Within DFT-r2SCAN, a (001) slab of rutile germanium dioxide (5.8 Å film) is found to have an electron affinity of 5.52 eV.
A (100) slab of CoNi₂Si₆ (Immm) (3.8 Å film) was studied in DFT-r2SCAN, where its E_surf equals 1.59 J m⁻².
A freestanding sheet of ordered W₀.₇₅Mo₀.₂₅S₁.₅Se₀.₅ (Cm) (2 layers) was studied in PBE+D3(BJ), where its harmonic mean of the directional hole effective masses equals 0.972 mₑ.
B1 calcium telluride was studied in DFT (LDA), where its incompressibility equals 45 GPa. Experimentally, CaTe (Fm-3m) has a bulk modulus of 42 GPa (NaCl type, mean cation polyhedral modulus, equals crystal's by symmetry).
Within DFT-PBEsol, an In-for-Cd substitution (site 3 of 3) in ordered Cd₀.₅Hg₀.₅Te (Cm) (1 in 9) is found to have a lattice parameter c of 13.03 Å, an average bond length at the dopant site (4 nearest neighbors) of 2.844 Å and a change in average atomic volume of 0.802 %.
Within revPBE, Mg₂PdZn (P4/mmm) (remark: doubtful: it includes the strain energy of another functional's geometry) is found to have an enthalpy of formation of -0.41 eV per atom.
A (0001) slab of low quartz (silica) (7.4 Å film) was studied in DFT (LDA), where its calculated lowest direct band-gap energy E_dir equals 3.473 eV. Experiment gives bulk SiO2 (P42/mnm) an optical gap of 8.75 eV (single crystal, 290 K, optical absorption threshold).
Within SCAN, NaLiTaNbO6 (R3) is found to have a harmonic mean of the directional hole effective masses of 2.829 mₑ.
ordered Na₀.₅Li₀.₅Ba₃N (P6̄m2) was studied in DFT-PBE, where its calculated E_gap equals 0.00 eV.
Within DFT-PBEsol, ordered Ba₀.₅Sr₀.₅Si₂ (I4̄m2) is found to have an atomic volume of 23.3 Å³/atom.
Co₂Ir₇Ag₂Cu (Pm) was studied in DFT-PBEsol, where its average distance between Co and its 12 nearest neighbours equals 2.623 Å and its average distance between Ir and its 12 nearest neighbours equals 2.686 Å.
Within PBE+D3(BJ), ordered GaTe₀.₅Se₀.₅ (P3m1) is found to have an atomic volume of 27.1 Å³/atom.
Within MACE-MPA-0 (machine-learned potential), AgBiPI (R3m) is found to have an atomic volume of 28.2 Å³/atom.
H4PF (P63mc) was studied in DFT-PBEsol (remark: doubtful), where its unit-cell parameter a equals 5.746 Å and its lattice parameter c equals 9.276 Å.
Nb₂Se₃SBr₄ (Cm) was studied in DFT-PBE (remark: doubtful: it includes the strain energy of another functional's geometry), where its ΔH_mix relative to NbSe₂Br₂ (C2/m) and NbS₂Br₂ (C2/m) equals 6.87 meV per atom.
Neutral antisite Ni on the Co sublattice in NiCoSi₄ (R3̄m) (24-atom cell) was studied in DFT-PBE, where its density of electronic states g(E) within roughly 0.4 eV on either side of the Fermi level equals 0.194 states/eV per atom.